First-principles data

compound; symmetry; system; method; remark; result; experiment
Cu4Y3Si2; C2/m; -; r2SCAN; -; "a-axis length 10.37 Å; lattice constant b 4.124 Å; length of lattice vector c 8.162 Å; calculated density 5.767 g/cc; avg. NN distance rNN 2.587 Å; conventional unit-cell parameter β 107.9 deg"; -
RuBa2LiO6; R-3m; substitutional Ca impurity at the Li site (Ca_Li), sublattice concentration 1/4; r2SCAN; -; "a-axis length 5.747 Å; length of lattice vector c 28.70 Å; ⟨d⟩ from the doped site to its 6 NNs 2.241 Å; ΔV/V (per-atom volumes) 3.948 %"; -
ReCs2FBr5; I4mm; -; HSE06; not the ground state; "a-axis length 7.711 Å; length of lattice vector c 10.89 Å; calculated density 4.463 g/cc; avg. NN distance rNN 2.685 Å; shortest interatomic distance d_min 1.935 Å"; -
GaAlN2; Cm; -; r2SCAN; -; "a-axis length 11.55 Å; lattice constant b 3.147 Å; length of lattice vector c 5.445 Å; conventional unit-cell parameter β 118.1 deg"; -
beryllium diphosphide (BeP2); C2/c; substitutional Cu impurity at the Be site (Cu_Be) (site 2 of 2), sublattice concentration 1/8; r2SCAN; -; "a-axis length 10.00 Å; lattice constant b 10.01 Å; length of lattice vector c 8.044 Å; ⟨d⟩ from the doped site to its 4 NNs 2.229 Å; ΔV/V (per-atom volumes) 1.130 %"; -
Ga3InN2As2; P3m1; -; PBEsol; -; "a-axis length 3.632 Å; length of lattice vector c 12.32 Å; calculated density 5.920 g/cc; avg. NN distance rNN 2.162 Å; shortest interatomic distance d_min 1.946 Å"; -
LiH3O2; C2/m; substitutional F impurity at the O site (F_O) (3-fold site), sublattice concentration 1/16; r2SCAN+D3(BJ); -; "a-axis length 7.706 Å; lattice constant b 8.219 Å; length of lattice vector c 3.169 Å; average nearest-neighbor distance at the doped site 1.765 Å; ΔV/V (per-atom volumes) 6.832 %"; -
AlIn3P3As; R3m; -; r2SCAN; -; "a-axis length 4.135 Å; length of lattice vector c 81.09 Å"; -
chalcopyrite ZnSnP2; I-42d; -; HSE06; -; "a-axis length 5.669 Å; length of lattice vector c 11.35 Å"; a = 5.65, c = 11.3 Å
TiMo3N4; P63/mmc; S substituting for N (next to 6 Mo), 1 in 16; r2SCAN; -; "a-axis length 5.798 Å; length of lattice vector c 5.633 Å; ⟨d⟩ from the doped site to its 6 NNs 2.369 Å; ΔV/V (per-atom volumes) 3.788 %"; -
Ga3Al2P2As3; Cm; -; r2SCAN; -; "a-axis length 13.10 Å; lattice constant b 3.951 Å; length of lattice vector c 9.675 Å"; -
CsBC4N4; C2/c; substitutional Ge impurity at the B site (Ge_B), sublattice concentration 1/4; r2SCAN; -; "a-axis length 10.48 Å; lattice constant b 15.32 Å; length of lattice vector c 7.359 Å; ⟨d⟩ from the doped site to its 4 NNs 1.907 Å; ΔV/V (per-atom volumes) 2.764 %"; -
Chevrel-phase Mo3Te4; -; substitutional Cd impurity at the Mo site (Cd_Mo), sublattice concentration 1/12; r2SCAN; -; "a-axis length 10.59 Å; length of lattice vector c 11.79 Å; ⟨d⟩ from the doped site to its 9 NNs 2.987 Å; ΔV/V (per-atom volumes) 0.550 %"; -
Heusler-type trimanganese silicide; -; substitutional Rh impurity at the Si site (Rh_Si), sublattice concentration 1/8; r2SCAN; -; "a-axis length 5.824 Å; ⟨d⟩ from the doped site to its 8 NNs 2.546 Å; ΔV/V (per-atom volumes) 14.34 %"; -
TlCO2H; -; film, in (001) orientation,, approximately 9 Å thick; PBEsol; -; "a-axis length 6.839 Å; lattice constant b 7.891 Å; out-of-plane distance between the outermost atoms 7.504 Å"; -
bronze-phase titania; -; substitutional Zr impurity at the Ti site (Zr_Ti) (6-fold site), sublattice concentration 1/12; PBEsol; -; "a-axis length 12.25 Å; lattice constant b 3.749 Å; length of lattice vector c 6.578 Å; ⟨d⟩ from the doped site to its 6 NNs 2.072 Å; ΔV/V (per-atom volumes) 1.972 %"; -
CsCl-type RuV; -; substitutional Nb impurity at the vanadium site (Nb_V), sublattice concentration 1/16; r2SCAN; -; "a-axis length 2.999 Å; ⟨d⟩ from the doped site to its 8 NNs 2.703 Å; ΔV/V (per-atom volumes) 1.261 %"; -
MnY2Se4; I4_1/amd; substitutional Ga impurity at the Mn site (Ga_Mn), sublattice concentration 1/4; r2SCAN; -; "a-axis length 8.190 Å; length of lattice vector c 11.55 Å; ⟨d⟩ from the doped site to its 4 NNs 2.559 Å; ΔV/V (per-atom volumes) -0.243 %"; -
Heusler Co2FeGe; -; substitutional Re impurity at the Fe site (Re_Fe), sublattice concentration 1/8; PBEsol; -; "a-axis length 5.675 Å; ⟨d⟩ from the doped site to its 8 NNs 2.513 Å; ΔV/V (per-atom volumes) 1.300 %"; -
lithium tungsten oxide-IV; -; -; HSE06; -; "a-axis length 9.799 Å; lattice constant b 5.916 Å; length of lattice vector c 5.003 Å; calculated density 5.995 g/cc; avg. NN distance rNN 1.866 Å; conventional unit-cell parameter β 91.43 deg"; a = 9.753, b = 5.954, c = 4.994 Å (diffraction structure determination, on the paper's own axes)
Fe4S2TeSe; P4mm; -; r2SCAN+D3(BJ); -; "a-axis length 3.639 Å; length of lattice vector c 5.394 Å; calculated density 5.744 g/cc; avg. NN distance rNN 2.192 Å; average nearest-neighbor distance around Se (CN = 4) 2.287 Å; average nearest-neighbor distance around Te (CN = 4) 2.459 Å"; -
Pt2B; P6_3/mmc; substitutional Ti impurity at the Pt site (Ti_Pt), sublattice concentration 1/16; r2SCAN; -; "a-axis length 2.965 Å; length of lattice vector c 10.19 Å; ⟨d⟩ from the doped site to its 3 NNs 2.525 Å; ΔV/V (per-atom volumes) 1.091 %"; -
Y2PtCu4Ga3; P-4m2; -; r2SCAN; -; "a-axis length 4.010 Å; length of lattice vector c 10.46 Å"; -
Mo2Ta; I4/mmm; substitutional Fe impurity at the Mo site (Fe_Mo), sublattice concentration 1/18; r2SCAN; -; "a-axis length 3.181 Å; length of lattice vector c 9.611 Å; ⟨d⟩ from the doped site to its 8 NNs 2.728 Å; ΔV/V (per-atom volumes) -0.627 %"; -
orthorhombic beryllium silicon nitride; Pna2_1; substitutional Rh impurity at the Si site (Rh_Si), sublattice concentration 1/8; HSE06; -; "a-axis length 5.049 Å; lattice constant b 5.762 Å; length of lattice vector c 4.657 Å; ⟨d⟩ from the doped site to its 4 NNs 1.945 Å; ΔV/V (per-atom volumes) 2.256 %"; -
CaTi2O4-type magnesium aluminum oxide; -; substitutional In impurity at the Al site (In_Al), sublattice concentration 1/12; HSE06; -; "a-axis length 2.803 Å; lattice constant b 9.258 Å; length of lattice vector c 9.455 Å; ⟨d⟩ from the doped site to its 6 NNs 2.104 Å; ΔV/V (per-atom volumes) 3.241 %"; -
Pd2CoSc3; P4/mmm; -; PBEsol; -; "a-axis length 3.162 Å; length of lattice vector c 9.885 Å"; -
geikielite (magnesium metatitanate); R-3; -; PBEsol; -; "a-axis length 5.050 Å; length of lattice vector c 13.86 Å"; a = 5.05, c = 13.93 Å (E2_2)
Co2NiCuAl4; P4/mmm; -; r2SCAN; -; "a-axis length 5.712 Å; length of lattice vector c 2.922 Å"; -
silver aluminum disulfide (AgAlS2); P3m1; substitutional Na impurity at the Ag site (Na_Ag), doped with 25% sodium; HSE06; -; "a-axis length 3.532 Å; length of lattice vector c 6.903 Å; ⟨d⟩ from the doped site to its 4 NNs 2.697 Å; ΔV/V (per-atom volumes) 1.391 %"; -
AlBAs2; P1; substitutional S impurity at the As site (S_As) (site 6 of 6), sublattice concentration 1/24; r2SCAN; -; "a-axis length 3.705 Å; lattice constant b 6.511 Å; length of lattice vector c 9.659 Å; ⟨d⟩ from the doped site to its 4 NNs 2.474 Å; ΔV/V (per-atom volumes) 0.367 %"; -
NiPt5P; P4/mmm; substitutional Fe impurity at the Ni site (Fe_Ni), sublattice concentration 1/4; PBEsol; doubtful; "a-axis length 3.858 Å; length of lattice vector c 6.845 Å; ⟨d⟩ from the doped site to its 12 NNs 2.750 Å; ΔV/V (per-atom volumes) 0.504 %"; -